Calculated properties

| compound | symmetry | system | measured | functional | remark | result |
|---|---|---|---|---|---|---|
| tetragonal LaTi₂B₂ | I4/mmm | - | - | HSE06 | doubtful: it includes the strain energy of another functional's geometry | enthalpy of formation -0.20 eV per atom |
| CsHTe | P21/m | at 0.5 GPa | - | LDA | - | calculated Eg (direct) 2.176 eV |
| monoclinic C₆H₄Br₂S | P2₁/c | under 1.5 GPa pressure | C6H4Br2S (P21/c) at ambient pressure: volume = 14.62 Å³/atom (173 K, diffraction) | HSE06+D3 | - | volume per atom 13.3 Å³ per atom |
| rhombohedral Cd₂Hg₃S₅ | R3m | -2.4% uniaxial deformation along [1-100] | - | HSE06 | - | volume per atom 25.7 Å³ per atom |
| rhombohedral Rh₃Li₂ | R-3m | - | - | MACE-MPA-0 (machine-learned potential) | - | bulk modulus B 93 GPa |
| hexagonal Pd₂S | P6₃/mmc | - | - | PBEsol | - | enthalpy of formation -0.20 eV per atom |
| orthorhombic La₂GaAl₂Sn | Imm2 | - | - | r²SCAN | - | volume per atom 25.7 Å³ per atom |
| Fe2Al9 | P21/c | - | - | rSCAN | - | average DOS within approximately ±0.4 eV of the Fermi level 0.437 states/eV per atom |